DFT results

TaPt (Pmma) (-1% uniaxial strain along [001]) was studied in PBEsol (remark: without LO-TO splitting), where its highest phonon wavenumber at q = 0 (without LO–TO splitting) equals 179 cm-1.

Within AK13, Zn2AlGaP2O2 (Pc) is found to have a conduction-band effective mass of 0.29 mₑ.

ZnAl2Se4 (P-42m) (ε_[110] = +0.75%, uniaxial) was studied in r2SCAN+rVV10, where its calculated bandgap equals 2.66 eV. Experiment gives unstrained ZnAl2Se4 (I-4) a band gap of 3.52 eV (13 K, optical energy gap).

Within TASK, FeRh2In (P4/mmm) (under an applied pressure of 3 GPa) is found to have a density of states within about 0.2 eV of the Fermi energy of 0.567 states/eV per atom, a Fermi-surface average of v_F of 3.376 10⁵ m/s, an electron spin polarization in an energy window around E_F of -45.52 % and a maximum local spin moment of 3.586 μB.

Within PET-MAD-S 1.6 (machine-learned potential), Ta2WRu3 (Amm2) (remark: without LO-TO splitting) is found to have a highest phonon wavenumber at q = 0 (without LO–TO splitting) of 238 cm-1.

KAgCaSeS (P-1) was studied in SOGGA, where its heat of formation equals -1.06 eV per atom.

Zr6NiGa2 (P-62m) (at 4 GPa) was studied in optB88-vdW, where its density of states within about 0.2 eV of the Fermi energy equals 1.098 states/eV per atom.

Within PBEsol, Ga3Al5As4P4 (R3m) is found to have an elastic tensor component C13 of 39.99 GPa, an elastic tensor component C33 of 154.4 GPa, an elastic tensor component C44 of 38.86 GPa, a Hill-averaged Poisson ratio of 0.262, a Vickers hardness (empirical model) of 6.688 GPa and an aggregate compressional wave velocity V_P of 6.093 km/s.

NaHS (I4/m) (+2.4% (001) biaxial strain, out-of-plane dimension fixed) was studied in G0W0+BSE, where its refractive index n at 589 nm with electron-hole interaction equals 1.934.

CsKRb2Te2 (P-3m1) was studied in PET-OMAD-S (machine-learned potential), where its lowest zone-centre optic mode frequency (negative when imaginary) equals 42.24 cm-1.

Within PBEsol, Ti3Pd5 (P4/mmm) (ε_biax = -0.8% in the (110) plane) is found to have a lowest zone-centre optic mode frequency (negative when imaginary) of 64.50 cm-1.

Within PET-MAD-S 1.6 (machine-learned potential), AgGa2BiSe2 (I-4m2) (remark: metallic, and in good metals electrons carry most of the heat; the lattice part leaves out scattering by electrons, so may be too high) is found to have a lowest zone-centre optic mode frequency (negative when imaginary) of 35.37 cm-1, a mean phonon thermal conductivity κ_ph at a temperature of 300 K of 2.013 W/(m·K), a lattice thermal conductivity perpendicular to the c axis at 300 K of 2.413 W/(m·K) and an average lattice thermal conductivity of the isotopically pure crystal at 300 K of 2.023 W/(m·K).

Within r2SCAN, ZrTiV4Mo6 (C2/m) is found to have an average volume per atom of 15.2 Å3/atom.

Within HISS, HgO (I4/m) (in the CdO lattice) is found to have a calculated direct band gap of 3.289 eV.

GdMoN3 (Cmcm) was studied in PBEsol (remark: doubtful), where its direction-averaged hole mass m_h (harmonic mean) equals 0.712 mₑ.

Within r2SCAN, LiBSiO4 (I-4) is found to have a heat of formation of -2.81 eV per atom.